First-principles data

HSEsol gives NiLaF6 [R-3, no. 148] an average volume per atom of 11.4 Å³ per atom. r2SCAN+U gives NiAc2O4 [I4/mmm, no. 139] a bulk elastic modulus of 150 GPa. r²SCAN predicts that TiSi2N4 [P-3m1, no. 164] has an energy relative to the most stable decomposition products of 101 meV/atom. r²SCAN predicts that Zr3Al2N [P4132] has a bulk elastic modulus of 149 GPa. r2SCAN+rVV10 predicts that BeZnI4 [Pnma, no. 62] has a magnetization M of 0.00 Bohr magnetons per atom. r²SCAN predicts that ScTa40Sb8Se8 [C2] has a bulk elastic modulus of 82 GPa. r2SCANh gives MoNa2O4 [Fd-3m, no. 227] a magnetization M of 0.00 Bohr magnetons per atom. r²SCAN predicts that the (001) surface of Ag2ZnSiSe4 [I-4] (remark: may be polar) has a specific surface energy of 0.50 J/m². r²SCAN gives ZrPbO3 [R-3, no. 148] an average volume per atom of 17.5 Å³ per atom. As measured, ZrPbO3 (Pbam) has a volume of 14.27 Å³/atom (100 K, diffraction). r²SCAN gives LaC6N9 [Cmcm, no. 63] a shear modulus μ of 14 GPa and a Young's modulus of elasticity of 35 GPa. r²SCAN gives Ga2CoNb5 [I4/mcm, no. 140] an average volume per atom of 16.4 Å³ per atom. r²SCAN gives helium in an interstitial position in Zr3HfO8 [P-1, no. 2] (remark: in a cell of 24 atoms) a binding energy for single-He insertion of -1.24 eV and a lattice volume expansion due to a single helium interstitial of 2.5 Å^3.